Calculated properties

## niobium chromium selenide NbCrSe2 [P-6m2], (10-10) in-plane biaxial strain of -2%
RPBE results
remark: not the ground state
net moment: 1.05 μB/atom

## NiCoIn intermetallic [P63/mmc], under an applied pressure of 16 GPa
SCAN results
remark: doubtful
net moment: 0.51 μB/atom

## ZnNi3O4 [R-3m], +2% biaxial strain in the (0001) plane
GGA-PBE results
net moment: 0.00 μB/atom

## stannite-type SnMnCu2S4, (100) in-plane biaxial strain of -0.75%
GGA-PBE results
net moment: 0.61 μB/atom
experiment: unstrained SnMnCu2S4 (I-42m): saturation moment per atom = 0.5875 μB (in a saturating field, 1.4 K, vibrating-sample magnetometry)

## AuV3O8 [P21/m]
r2SCAN meta-GGA results
net moment: 0.00 μB/atom

## hexagonal perovskite NiRbCl3, ε_[0001] = +1%, uniaxial
GGA-PBE results
net moment: 0.40 μB/atom

## ZrFe6Ge6 [P6/mmm], +4.5% shear strain between [1-100] and [11-20]
GGA-PBE results
net moment: 0.85 μB/atom

## barium manganese vanadium oxide Ba3MnV2O9 [P63/mmc]
r2SCAN meta-GGA results
net moment: 0.33 μB/atom

## BiFeO3 [P4mm], -0.8% biaxial strain in the (001) plane
LDA+U results
net moment: 0.00 μB/atom
experiment: BiFeO3 (perovskite): saturation moment per atom = 0.01 μB (in a saturating field, 5 K, weak ferromagnetism of canted antiferromagnet, epitaxial film, SQUID magnetometry)

## europium lead titanium oxide EuPbTi2O6 [I-42m]
AM05+U results
net moment: 0.70 μB/atom

## VRbOF4 [Pnma]
PBE+U results
net moment: 0.00 μB/atom

## vanadium manganese cobalt carbide V3Mn2CoC [Fd-3m]
GGA-PBE results
net moment: 0.48 μB/atom